First-principles data

HSE12s predicts that the (010) facet of Sc6Te3SeS2 (C2/m) (slab thickness = 5.8 Å) has a computed bandgap of 0.00 eV.
hybrid DFT (HSE06) gives an In-for-Ga substitution (InGa) (site 3 of 3) in Ga3AlP3As (Pmm2) (on 1 of 12 sublattice sites) a computed widest gap in the density of states around E_F of 2.042 eV and a computed E_LUMO − E_HOMO of 2.042 eV.
DFT (LDA) gives the (001) surface of YNiAu (P21/c) (6.8 Å film) a near-Fermi-level density of states (DOS, window half-width ≈ 0.2 eV) of 0.665 states/eV per atom.
DFT (PBEsol) predicts that Fe3RuGa2 (P1) (remark: doubtful: it relaxed to a cell whose proportions differ from the given one's by over 8%) has a formation energy of -0.09 eV atom⁻¹.
HISS gives the (11-20) facet of LiBa2CuP2 (P-6m2) (slab thickness = 8.6 Å) a computed bandgap of 1.65 eV.
mBEEF gives Ti2Ir2SiGe (P-6m2) a V/N of 14.3 Å³/atom.
vdW-DF2 predicts that a Sb-for-Si substitution (SbSi) (5-fold site) in CaCu4Si3 (P4/mmm) (on 1 of 12 sublattice sites) (remark: doubtful: it includes the strain energy of another functional's geometry) has an energy of substitution of 0.16 eV.
DFT (PBEsol) predicts that TbNiSb2 (P4/nmm) has a computed bandgap of 0.00 eV.
hybrid DFT (HSE06) predicts that the (100) facet of BaSrMgAs2 (Cmc21) (slab thickness = 6.8 Å) has a computed bandgap of 0.78 eV.
hybrid DFT (HSE06) predicts that a Te-for-S substitution (TeS) (site 1 of 3) in Pb2SSe (Pm) (on 1 of 12 sublattice sites) (remark: doubtful: the cells may differ in a second way, such as a distortion that only some of them made, so their differences needn't come from the stated change) has a computed widest gap in the density of states around E_F of 0.969 eV and a computed E_LUMO − E_HOMO of 0.969 eV. When undoped PbS0.5Se0.5 (alloy, Fm-3m) is measured, the band gap is 0.33 eV (300 K).
DFT (PBEsol) gives SrRh2As2 (I4/mmm) a near-Fermi-level density of states (DOS, window half-width ≈ 0.2 eV) of 0.640 states/eV per atom.
DFT (PBEsol) gives Al3Ga3PAs5 (R3) a formation energy of -0.38 eV atom⁻¹.
hybrid DFT (HSE06) predicts that the (100) surface of Hg4ZnS5 (I-4m2) (4.1 Å film) has a computed minimum direct band gap of 2.225 eV.
vdW-DF2 gives a Zn-for-Al substitution (ZnAl) in TaRuCoAl (F-43m) (on 1 of 8 sublattice sites) a near-Fermi-level density of states (DOS, window half-width ≈ 0.4 eV) of 0.580 states/eV per atom, a spin polarization ratio near the Fermi energy of 41.01 %, a net spin magnetisation per cell of 6.644 μ_B and a largest single-site spin moment (m_max) of 0.750 μ_B.
DFT (PBEsol) predicts that a Br-for-O substitution (BrO) in spinel nickel orthogermanate (on 1 of 16 sublattice sites) has a net spin magnetisation per cell of 15.04 μ_B and a largest single-site spin moment (m_max) of 1.545 μ_B.
DFT (LDA) predicts that a W-for-vanadium substitution (W_V) in Sc2VNi9 (P4/mmm) (on 1 of 4 sublattice sites) has a near-Fermi-level density of states (DOS, window half-width ≈ 0.4 eV) of 0.628 states/eV per atom.
PET-OMAD-S (machine-learned potential) predicts that Zr2InN (Cmcm) has a Hill shear modulus of 69.23 GPa, a Hill-averaged Young's modulus of 176.0 GPa, a Poisson's ratio (Hill) of 0.271, a longitudinal wave velocity of the polycrystalline aggregate of 5.350 km s⁻¹, a polycrystalline shear wave velocity of 2.997 km s⁻¹ and a θ_D^el of 388.0 K.
HISS predicts that a 2D sheet of WMo2S3Te3 (Cm) (layer number N = 1) has a conduction-band effective mass of 0.50 m₀.
PET-OMat-S (machine-learned potential) gives Ti2MoCo2IrSi3 (Pm) a compression modulus of 205 GPa.
LAK predicts that a neutral vacant Sr site (VSr) in SrPt4Ge2 (P42/mnm) (supercell of 28 atoms) has a near-Fermi-level density of states (DOS, window half-width ≈ 0.4 eV) of 0.359 states/eV per atom.
hybrid DFT (HSE06) predicts that a neutral vacant N site (VN) in Zr3PtN (Cmcm) (supercell of 30 atoms) has a near-Fermi-level density of states (DOS, window half-width ≈ 0.4 eV) of 0.438 states/eV per atom.
MS-B86bl predicts that a Si-for-Se substitution (SiSe) in rock salt magnesium selenide (on 1 of 27 sublattice sites) (remark: doubtful: it includes the strain energy of another functional's geometry) has an energy of substitution of 4.93 eV.
DFT (LDA) predicts that Co2ZnSi (P4/mmm) (remark: doubtful: it includes the strain energy of another functional's geometry) has a formation energy of -0.40 eV atom⁻¹.
DFT (PBEsol) gives a neutral Mn-on-Co antisite defect (Mn_Co) (site 1 of 4) in V2MnCo9 (P4/mmm) (supercell of 48 atoms) (remark: doubtful) a near-Fermi-level density of states (DOS, window half-width ≈ 0.4 eV) of 1.158 states/eV per atom, a spin polarization ratio near the Fermi energy of 20.80 %, a net spin magnetisation per cell of 2.803 μ_B and a largest single-site spin moment (m_max) of 1.870 μ_B.